Cd4Se3Te (space group Cm, monoclinic) was studied in DFT (r2SCAN) (remark: without LO-TO splitting), where its highest phonon wavenumber at q = 0 (without LO–TO splitting) equals 177 cm-1.
intermetallic Sr2AgGa (space group P4/mmm, tetragonal) was studied in SG4, where its lowest optical-branch frequency at the BZ center (negative for an imaginary mode) equals 67.65 cm-1.
Ba2O2Te (space group C2/m, monoclinic) was studied in HISS, where its lowest optical-branch frequency at the BZ center (negative for an imaginary mode) equals 60.20 cm-1.
Within DFT (PBEsol), Ga2SbBi (space group P-4m2) is found to have a bulk modulus B of 46 GPa.
Within DFT (PBEsol), CsRb2MgBr5 (cesium rubidium magnesium bromide) (space group Immm, orthorhombic) is found to have a calculated smallest direct gap of 3.805 eV.
KRb2InCl6 (potassium rubidium indium chloride) (space group R-3, rhombohedral) was studied in DFT (r2SCAN), where its lowest optical-branch frequency at the BZ center (negative for an imaginary mode) equals 35.18 cm-1, its one-third of the trace of the high-frequency dielectric tensor equals 2.504, its polarization-averaged long-wavelength refractive index equals 1.582 and its signed birefringence (n_ε − n_ω) equals 0.006.
YGe2TaO8 (space group I-4, tetragonal) was studied in DFT (r2SCAN), where its lowest optical-branch frequency at the BZ center (negative for an imaginary mode) equals 148.4 cm-1, its orientation-averaged phonon thermal conductivity at room temperature equals 7.724 W/m·K, its lattice contribution to the thermal conductivity normal to the c axis at room temperature equals 8.915 W/m·K, its phonon thermal conductivity along the c-axis at room temperature equals 5.343 W/m·K and its isotopically pure lattice thermal conductivity κ_pure at room temperature, averaged over x, y and z equals 7.769 W/m·K.
Within PET-OMat-S (machine-learned potential), B19 WIr (-1.5% biaxial strain in the (100) plane) is found to have a lowest optical-branch frequency at the BZ center (negative for an imaginary mode) of 101.3 cm-1.
Within DFT (r2SCAN), Hf3NbCN3 (space group P3m1, trigonal) is found to have a ρ_calc of 12.24 g/cm3, an average nearest-neighbor distance of 2.231 angstrom, an a of 3.127 angstrom, a c lattice constant of 10.94 angstrom and a mean bond length between the Nb site and its 6 nearest neighbours of 2.233 angstrom.
Within PET-OMat-S (machine-learned potential), intermetallic TaNb3Pt (space group Cm, monoclinic) is found to have a bulk modulus B of 192 GPa.
Fr2NaGaCl5F (space group I4mm, tetragonal) was studied in DD-r²SCANH, where its calculated energy gap equals 6.4 eV.
MoSnS2Se2 (space group P-6m2, hexagonal) was studied in DFT (LDA) (remark: doubtful: it relaxed to a cell whose proportions differ from the given one's by over 8%), where its mean atomic volume equals 20 Å3/atom.
Within LAK, LaCoZn (space group P-6m2) (remark: doubtful: a missing or small moment may come from starting with too little spin, or none) is found to have an E_form of 0.1 eV atom⁻¹.
Within DFT (PBEsol), Th2N2Se (space group P-3m1) (-1% uniaxial strain along [1-100]) is found to have a strain energy per atom of 0.924 meV atom⁻¹ and a longitudinal stress in uniaxial tension (+) or compression (−) of -1.454 GPa.
HfAuNiCu (space group Pmmm) was studied in MS-PBEl, where its mean atomic volume equals 15 Å3/atom.
Within B3LYP, RbCl2F (space group P4/mmm, tetragonal) (-0.5% uniaxial strain along [100]) is found to have a mean atomic volume of 29 Å3/atom.
Within DFT (PBEsol), MgZnGeO4 (space group Imma, orthorhombic) is found to have a bulk modulus B of 164 GPa.
Within hybrid DFT (HSE06), wurtzite GaAs is found to have a calculated energy gap of 1.3 eV. When GaAs (phase not stated) is measured, the band gap is 1.43 eV (E0 gap).
Zn2Sc6O (zinc scandium oxide) (space group Fm-3m, cubic) was studied in DFT (PBEsol) (remark: without LO-TO splitting), where its highest phonon wavenumber at q = 0 (without LO–TO splitting) equals 456 cm-1.
Within SCAN+rVV10, Ga4P3As (space group P3m1, trigonal) (+1% biaxial strain in the (11-20) plane) is found to have a mean atomic volume of 21 Å3/atom.
Bi2Se2Te (space group R3m, rhombohedral) was studied in TM, where its calculated energy gap equals 0.5 eV. Experimentally, Bi2Se2Te (alloy, R-3m) has a band gap of 0.25 eV (ARPES at 10-80 K).
Within DFT (PBEsol), In2AlGaS6 (indium aluminum gallium sulfide) (space group P1, triclinic) is found to have a CBM effective mass of 0.23 mₑ.
Within DFT (r2SCAN), Sr2InSi (strontium indium silicide) (space group Amm2, orthorhombic) is found to have an E_form of -0.5 eV atom⁻¹.
Within DFT (PBEsol), MoCr2Al (space group Fm-3m) (remark: without LO-TO splitting) is found to have a highest phonon wavenumber at q = 0 (without LO–TO splitting) of 355 cm-1.
Within MACE-MPA-0 (machine-learned potential), intermetallic Cu2AuIn (space group P4/mmm, tetragonal) (remark: without LO-TO splitting) is found to have a highest phonon wavenumber at q = 0 (without LO–TO splitting) of 172 cm-1.
Ba2ScNaO4 (barium scandium sodium oxide) (space group P4/mmm, tetragonal) was studied in DFT (PBEsol), where its calculated smallest direct gap equals 0.843 eV.
InGa2Al3Sb6 (space group P3m1) was studied in HISS+SOC, where its calculated smallest direct gap equals 0.647 eV and its hole eff. mass (directional harmonic avg.) equals 0.167 mₑ.
SnFe3Ge2 (tin iron germanide) (space group P6/mmm, hexagonal) was studied in SevenNet-l3i5 (machine-learned potential) (remark: without LO-TO splitting), where its highest phonon wavenumber at q = 0 (without LO–TO splitting) equals 278 cm-1.
Within OFR2, cubic Laves phase TaCr2 is found to have a mean atomic volume of 13 Å3/atom. Measurements on TaCr2 (P63/mmc) find a volume of 14.11 Å³/atom (diffraction).
Within HSEsol, Na3PSe4 (space group Pmn21) is found to have a calculated energy gap of 2.9 eV.
intermetallic Sc2ZnAl3 (space group R-3m, rhombohedral) (+1.5% biaxial strain in the (0001) plane, other dimensions held) was studied in PET-OMat-S (machine-learned potential), where its strain energy per atom equals 4.945 meV atom⁻¹ and its average in-plane stress (tensile positive) equals 2.863 GPa.
Within r²SCAN+D4+SOC, BaAl2Se2Te2 (space group Cccm, orthorhombic) (-2% uniaxial strain along [100]) is found to have a strain energy per atom of 2.651 meV atom⁻¹ and a longitudinal stress in uniaxial tension (+) or compression (−) of -1.304 GPa.